## Sr2Pt2In (space group C2/c), (100) surface, 5.0 Å film
HSE results
calculated E_gap: 0.0 eV

## Mo3V (space group No. 225)
r²SCAN+SOC results
calculated E_gap: 0.0 eV

## NiRh3 (space group No. 69)
GGA-PBEsol results
remark: doubtful: it relaxed to a cell whose proportions differ from the given one's by over 8%
transverse acoustic velocity vT in polycrystalline form: 3.436 km s⁻¹
Debye temperature ΘD from the average sound velocity: 487.0 K

## HfZrMo, (100) film, about 8 Å thick, with Nb for the outermost Zr
vdW-DF3-opt2 results
work function φ: 3.9 eV

## NiPt3Ta (space group No. 15), (001) surface, 6.7-Å-thick slab
r²SCAN results
near-Fermi-level density of states (DOS, window half-width ≈ 0.2 eV): 0.855 states/eV per atom

## In4RhSc5 (space group No. 123), (101) surface, 12.5-Å-thick slab
MGGAC results
remark: doubtful
net magnetization: 0.1 Bohr magnetons per atom

## La3Pt2Cu4 (space group C2/m)
HSE results
calculated E_gap: 0.0 eV

## bulk Janus 2H-MoSSe
r²SCAN+D3(BJ) results
cell volume per atom: 19 Å³ per atom

## Mn3NaO6 (space group No. 12)
GGA-PBEsol results
compression modulus: 68 GPa

## SSeTeZn3 (space group No. 44), (100) surface, 8.1-Å-thick slab
rVV10 results
remark: doubtful: it includes the strain energy of another functional's geometry
specific surface energy: 0.5 J m-2

## BrMo3S3 (space group No. 148), neutral Mo vacancy, vs. pure elements, 28 atoms/cell
SOGGA11 results
remark: doubtful: it includes the strain energy of another functional's geometry
defect formation energy: 2.3 eV

## Bi2Li3Nd (space group No. 164), (10-10) surface, 4.0-Å-thick slab
r²SCAN results
near-Fermi-level density of states (DOS, window half-width ≈ 0.2 eV): 0.595 states/eV per atom
maximum site-projected spin moment: 3.106 μB

## ordered Sn0.5Ge0.25Si0.25 (space group No. 6)
GGA-PBEsol results
cell volume per atom: 28 Å³ per atom

## In5N6Sc (space group No. 156), neutral In vacancy (site 4 of 5), 36 atoms/cell
MVS results
net spin magnetisation per cell: 3 μB
maximum site-projected spin moment: 0.597 μB

## AgCd2GaS4 (space group No. 121)
DD-RSH-CAM+SOC results
calculated largest energy gap near the Fermi level: 2.605 eV
calculated ε(lowest unoccupied) − ε(highest occupied): 2.605 eV
experimental value: AgCd2GaS4 (Pmn21): band gap 2.15 eV (300 K)

## cobalt (space group No. 225), (111) surface, 18.0-Å-thick slab
MEAM (force field) results
specific surface energy: 2.1 J m-2
experimental value: Co (Fm-3m): mean surface energy 2.282 J/m² (high temperature, near melting point)

## Ga3In4Sb7 (space group No. 119), neutral Ga self-interstitial, vs. pure elements, 28 atoms/cell
PET-OMat-S (machine-learned potential) results
defect formation energy: 1.2 eV

## C2CoSc (space group No. 129)
SevenNet-0 (machine-learned potential) results
cell volume per atom: 10 Å³ per atom

## Ni2PdSi3 (space group No. 99)
r²SCAN results
a-axis length: 3.200 angstrom
c lattice constant: 14.46 angstrom

## ordered Mg0.25Zn0.75O (space group No. 63), (110) surface, 11.0-Å-thick slab
HSE12s results
electron affinity (EA): 3.1 eV

## SrPdCuAsSb (space group Cmme), Ge substituting for As, 1 in 6
PET-MAD-S 1.6 (machine-learned potential) results
ΔE_sub: 0.4 eV

## Co2La2Mg (space group No. 12), (100) surface, 8.7-Å-thick slab
HSE results
near-Fermi-level density of states (DOS, window half-width ≈ 0.2 eV): 0.476 states/eV per atom

## chalcopyrite copper aluminum disulfide, substitutional Ge on the Al site, 1/8 substitution
HSE results
remark: doubtful
calculated largest energy gap near the Fermi level: 1.200 eV
experimental value: undoped CuAlS2 (chalcopyrite, I-42d): band gap 3.49 eV

## Ge2PdSrZn (space group No. 119)
GGA-PBEsol results
elastic stiffness c33: 136.0 GPa
elastic stiffness c44: 37.37 GPa
νH: 0.302
isotropic aggregate VP: 4.286 km s⁻¹
transverse acoustic velocity vT in polycrystalline form: 2.284 km s⁻¹
Debye temperature ΘD from the average sound velocity: 283.3 K